compound & symmetry & system & experiment & functional & result \\
\hline
In$_3$B$_4$As$_3$Sb$_4$ & R3m & - & - & PBE & calculated density 5.689 g cm⁻³; mean nearest-neighbour distance 2.336 angstrom; unit-cell parameter a 3.958 angstrom; unit-cell parameter c 70.97 angstrom; average of the 4 shortest interatomic distances from the B site 2.335 angstrom \\
ScAuSi & P$\bar{6}$m2 & -1.5% biaxial strain in the (0001) plane & unstrained ScAuSi (P-6m2): volume 17.42 Å³/atom (diffraction) & r2SCAN & mean atomic volume 17.4 Å^3/atom \\
LaRh$_2$InBi & I4mm & - & - & PET-OMat-S (machine-learned potential) & B$_0$ 79 GPa \\
Nb$_3$WO$_8$ & Immm & - & - & PBEsol & DOS within ~0.4 eV of E$_F$ 0.456 states/eV per atom \\
Ti3Cu3Ga2B & Amm2 & - & - & PET-OMat-S (machine-learned potential) & mean atomic volume 13.8 Å^3/atom \\
LuY$_2$Ni$_3$Sb$_3$ & P3m1 & +1% uniaxial strain along [11-20] & - & PET-MAD-S 1.6+D3(BJ) (machine-learned potential) & mean atomic volume 20.5 Å^3/atom \\
MgCdZn$_2$O$_4$ & P3m1 & - & - & PBEsol & calculated bandgap energy 0.38 eV \\
CoNi$_4$Si$_{10}$ & R$\bar{3}$m & -2% uniaxial strain along [0001] & - & GFN1-xTB (tight binding) & mean atomic volume 14.5 Å^3/atom \\